Simulation summary

compound	symmetry	method	remark	result	experimental value
Cr5B3	I4/mcm	r²SCAN+D4	-	lattice constant a 5.395 Å; lattice constant c 9.832 Å	a = 5.473 Å (tetragonal)
gray arsenic	-	optB86b-vdW, Reuss's bound, as under hydrostatic pressure	-	bulk modulus 41 GPa	bulk modulus 41.2 GPa (single crystal, single-crystal X-ray diffraction in helium at room temperature)
orthorhombic silicon disulfide	-	BEEF-vdW, with its ensemble's spread	-	formation energy -0.70 eV per atom	formation enthalpy -250.6 kJ/mol (298 K)
NaS2Yb	R-3m	LAK	in its own antiferromagnetic order	net magnetic moment 0.00 μB per atom	saturation moment per atom 0.4 μB (in a saturating field, in the basal plane, high-field magnetization)